Calculated properties

Within a calculation of effective masses (r2SCAN on HSE06's structure, without spin-orbit coupling), Li2CaSbH (space group P4/mmm) is found to have an average hole effective mass (r2SCAN) of 0.23 mₑ, an electron DOS mass of 1.17 mₑ, an electron effective mass in the lightest direction of 0.61 mₑ, a largest principal value of the conduction-band effective mass tensor of 0.63 mₑ, a splitting between the lowest and next conduction bands at the conduction band minimum of 0.00 eV and a m*$_{DOS}$,h of 0.26 mₑ.
Na$_2$TiSi$_4$O$_{11}$ (space group I4) was studied in r2SCAN meta-GGA, where its cell volume per atom equals 12.7 Å³ per atom. In the lab, Na2TiSi4O11 (I4/m) shows a volume of 12.70 Å³/atom (diffraction).
Within DFT (PBEsol), Sr2PtGaGe2 (space group P-6m2) is found to have a crystal density of 6.72 g/cm^3 and a Fermi-level density of states of 0.30 per eV per atom.
Zr4RhCu (space group I422) was studied in DFT (PBEsol), where its resistivity of a square wire of width 8 nm at 300 K equals 94.8 micro-ohm cm.
Within r2SCAN meta-GGA, MoO$_2$ (space group I4/m) is found to have an E$_f$ of -1.90 eV atom⁻¹. Measurements on MoO2 (P21/c) find a formation enthalpy of -588.9 kJ/mol (298 K).
Within r2SCAN meta-GGA, Zr$_2$SnH (space group I4/mcm) is found to have an electron-phonon resistivity at 300 K along the direction of highest conductivity of 21.12 micro-ohm cm.
Within r2SCAN+rVV10, Sr$_3$As$_{10}$P$_4$ (space group P2$_1$/c) is found to have a static k value of 16.3.
Within r2SCAN+rVV10, KNaH2 (space group P63/mmc) is found to have a cell volume per atom of 17.5 Å³ per atom.